Q: What does r²SCAN+rVV10 give for a neutral interstitial copper atom (Cu_i) in MoBr3 (Pmmn) (Br-rich environment, 32 atoms per supercell) (remark: doubtful: it includes the strain energy of another functional's geometry)?
A: The defect formation enthalpy ΔH_f is 1.77 eV.

Task: estimate the TASK result for WPt6Ni (P4/mmm) (remark: doubtful).
Answer: DOS spin polarization near E_F -35.38 % and maximum site-projected spin moment 0.994 μ_B

Task: estimate the DFT-PBEsol result for zircon-type LaVO4.
Answer: calculated band gap 3.00 eV
When LaVO4 (monoclinic monazite, P21/c) is measured, the band gap is 3.4 eV (powder, 300 K, diffuse reflectance).

Task: estimate the AM05 result for BaO (P42/mnm).
Answer: volume per atom 26.9 A^3/atom

Q: What does r²SCAN+rVV10 give for Sr4Mg4GaSiSn2 (Pm)?
A: The DOS within ~0.4 eV of E_F is 0.263 states/eV per atom.

Q: What does DFT-r2SCAN give for substitutional tellurium on the phosphorus site (Te_P) (site 2 of 3) in Al5P3AsSb (R3m) (1 of 12 replaced) (remark: doubtful)?
A: The total spin moment per cell is 0.333 μ_B and the maximum site-projected spin moment is 0.011 μ_B.

Q: What does DFT (LDA) give for Sn2Ge5C (Pm)?
A: The DOS within ~0.4 eV of E_F is 0.163 states/eV per atom.

Task: estimate the vdW-DF2 result for a neutral germanium vacancy defect (Vac_Ge) in AgBGeO4 (I-4) (28-atom supercell, elemental reference states) (remark: doubtful: it includes the strain energy of another functional's geometry).
Answer: defect formation enthalpy ΔH_f 6.19 eV

Q: What does WC give for substitutional tin on the zinc site (Sn_Zn) (site 1 of 2) in CaNi2Zn3 (P6/mmm) (5.56% Sn doping)?
A: The DOS within ~0.4 eV of E_F is 0.476 states/eV per atom.

Q: What does DFT-PBEsol give for Ba2CuO3 (Immm)?
A: The DOS within ~0.4 eV of E_F is 0.125 states/eV per atom.

Q: What does DFT (LDA) give for the (11-20) facet of ScCuOS (R-3m) (thickness t = 5.4 Å)?
A: The ionization potential (IP) is 4.56 eV.

Q: What does r²SCAN+D3(BJ) give for WMoS3Te (Pm)?
A: The volume per atom is 20.0 A^3/atom.